Computed values

Formula	Symmetry	System	Theory	Result	lab value
NiOsTe4	P21/c	-	DFT-PBEsol	D_calc 9.76 g/cc; DOS at E_F 0.63 per eV per atom	-
Zr3TaO3NS4	P21	-	r2SCANh	volume 15.2 Å³ per atom	-
Sc3P2S	P-3m1	-	DFT (r2SCAN)	volume 18.5 Å³ per atom	-
vanadium hemicarbide (V2C)	P42/mnm	(101)-oriented surface	DFT (r2SCAN)	work function 3.64 eV	-
Cs4Te2Se3S	Pm	(211)-oriented surface	r2SCAN+rVV10	E_surf 0.29 J/m^2	-
MgPtH	P-6m2	-	r2SCAN+rVV10	E_form -0.31 eV/atom	-
La5AuTe4	I4/m	-	DFT (r2SCAN)	modulus of rigidity (G) 27 GPa; modulus of elasticity 70 GPa	-
Fe5O6	P21/c	-	r2SCAN+U	highest magnetic moment on any atom 3.90 μ_B; spontaneous magnetization 0.00 T; energy by which FM order is favored over the best competing order -97 meV per magnetic atom	-
ScNb3O6	P6322	-	SCAN	E_form -2.96 eV/atom	-
Mg2AgB3	P-3m1	spin-orbit: if heavy	isotropic Eliashberg theory in r2SCAN	isotropic Eliashberg T_c 3.2 K	-
Fe3Pt	Fm-3m	(110)-oriented surface	DFT (r2SCAN)	E_surf 2.12 J/m^2	-
MoTc4Si3	Cmcm	(100)-oriented surface	DFT (r2SCAN)	E_surf 2.39 J/m^2	-
Gd2HfO5	Cmcm	-	hybrid DFT (HSE06)	theoretical direct gap E_g^dir 5.59 eV	-
cubic yttrium(III) oxide	Ia-3	-	r2SCAN, at 300 K with vibrations	r2SCAN volume at 300 K including vibrational effects 15.07 Å³ per atom	volume 14.90 Å³/atom (295 K, diffraction)
Na12Sr2Ca(CN2)9	P-3m1	-	DFT (r2SCAN)	static dielectric constant κ 9.8	-
Cs2CaHgF6	Fm-3m	-	a learned potential, quasi-harmonic to first order, on a structure that the potential relaxed and DFT didn't	coefficient of linear thermal expansion parallel to c at 300 K (machine learning force field) 13.2 10⁻⁶/K	-